Simulation summary

Crystal  Space group  System  Functional  Remark  Result  measured
SnHgS2  P3m1, No. 156  -  LDA  doubtful: it relaxed to a cell whose proportions differ from the given one's by over 8%  average volume per atom 24.5 Å^3/atom  -
BaIrAsO6  P312, No. 149  -  PBEsol  -  average volume per atom 14.3 Å^3/atom  -
Sr2HfO4  Pbam  -  r²SCAN  -  E_f -3.41 eV atom⁻¹  -
NaLiPd3O4  Imm2, No. 44  -  r²SCAN+rVV10  -  average volume per atom 11.6 Å^3/atom  -
AgCuCdSiTe4  I-4, No. 82  -  PBEsol  doubtful: the gap is so narrow that the bands may be inverted  hole conductivity effective mass (directional harmonic mean) 0.116 m_0  -
Be2Mg2STe3  Pmm2, No. 25  -  HISS  -  lowest ω_opt(Γ) (< 0 if imaginary) 42.66 cm^-1  -
Ta2Nb2AsN3  Pmm2  +1.6% biaxial strain in the (001) plane, other dimensions held  PBEsol  without LO-TO splitting  maximum zone-center phonon frequency (no LO-TO splitting) 527 cm^-1  -
γ-GaSe  R3m  -  HSE06+D3  -  calculated bandgap 1.90 eV  band gap 2.0 eV